Simulation summary

According to r²SCAN, Mg<sub>2</sub>Cd<sub>3</sub>SSe<sub>4</sub> (Imm2, No. 44) has a bulk elastic modulus of 53 GPa.
According to r²SCAN, LaVO4 (I41/a) has a bulk elastic modulus of 135 GPa. In the lab, LaVO4 (P21/c) shows a bulk modulus of 99 GPa (equation of state).
According to PET-OMat-S (machine-learned potential), ZrCrRh<sub>2</sub> (Pmmm, No. 47) has a bulk elastic modulus of 163 GPa.
According to r²SCAN, HfZr<sub>2</sub>Ru<sub>4</sub>Ge<sub>2</sub>Si<sub>2</sub> (Immm, No. 71) (fixed HfZr<sub>2</sub>Ni<sub>4</sub>Ge<sub>2</sub>Si<sub>2</sub> cell) has a bulk elastic modulus of 288 GPa.
According to PET-OMAD-S (machine-learned potential), In<sub>6</sub>N<sub>5</sub>As (P31m, No. 157) has a bulk elastic modulus of 112 GPa.
At the MACE-MPA-0 (machine-learned potential) level, La<sub>3</sub>SnC<sub>2</sub> (I4/mmm, No. 139) shows a bulk elastic modulus of 62 GPa.
According to PET-OMat-S (machine-learned potential), NaAlTe<sub>2</sub> (I-42d, No. 122) (remark: doubtful: it relaxed to a cell whose proportions differ from the given one's by over 8%) has a bulk elastic modulus of 22 GPa.
At the HSE06 level, Sr<sub>4</sub>CaCu (P4/mmm, No. 123) shows a bulk elastic modulus of 15 GPa.
According to PET-MAD-S 1.6 (machine-learned potential), MgRuAl (Amm2) has a bulk elastic modulus of 117 GPa.
According to EAM (force field), NiCu<sub>7</sub> (I4/mmm, No. 139) has a bulk elastic modulus of 136 GPa.
According to PBEsol, RbTlHg<sub>2</sub>Sb<sub>2</sub> (P-3m1, No. 164) (fixed CsTlHg<sub>2</sub>Sb<sub>2</sub> cell) has a bulk elastic modulus of 23 GPa.
At the MACE-MPA-0+D3(BJ) (machine-learned potential) level, Ba4Bi2S (I4/mmm) shows a bulk elastic modulus of 27 GPa.
According to r²SCAN, Cu<sub>3</sub>Bi (I4/mmm, No. 139) (fixed Ni<sub>3</sub>Bi cell) has a bulk elastic modulus of 202 GPa.
At the MACE-MPA-0 (machine-learned potential) level, ordered Sn<sub>0.2</sub>Ge<sub>0.2</sub>Si<sub>0.6</sub> (C2/m, No. 12) shows a bulk elastic modulus of 72 GPa.
According to PET-OMat-S (machine-learned potential), MnZnSc<sub>4</sub>Se<sub>8</sub> (F-43m, No. 216) has a bulk elastic modulus of 60 GPa.
At the PET-OMAD-S (machine-learned potential) level, Al<sub>2</sub>GaN<sub>2</sub>As (I4mm, No. 107) shows a bulk elastic modulus of 124 GPa.
According to r²SCAN, Hf<sub>3</sub>Cr<sub>2</sub>In<sub>3</sub> (Immm, No. 71) (remark: not the ground state) has a bulk elastic modulus of 97 GPa.
At the LDA level, B2 RhMn shows a bulk elastic modulus of 229 GPa.
At the MACE-MPA-0+D3(BJ) (machine-learned potential) level, BeCd3SeTe3 (Amm2) shows a bulk elastic modulus of 50 GPa.
At the r²SCAN level, KBe<sub>4</sub>As<sub>3</sub> (P4/mmm, No. 123) shows a bulk elastic modulus of 50 GPa.
According to MACE-MPA-0 (machine-learned potential), Nb<sub>3</sub>TiSi<sub>2</sub>Sn<sub>2</sub> (P-6m2, No. 187) has a bulk elastic modulus of 126 GPa.
At the SevenNet-l3i5 (machine-learned potential) level, CeV<sub>2</sub> (P6/mmm, No. 191) (fixed LuV<sub>2</sub> cell) shows a bulk elastic modulus of 52 GPa.
At the MACE-MPA-0 (machine-learned potential) level, Ru<sub>2</sub>PtNiAl<sub>4</sub> (P4mm, No. 99) shows a bulk elastic modulus of 190 GPa.
According to Stillinger-Weber (force field), CdHgZn<sub>2</sub>S<sub>4</sub> (Aem2, No. 39) has a bulk elastic modulus of 72 GPa.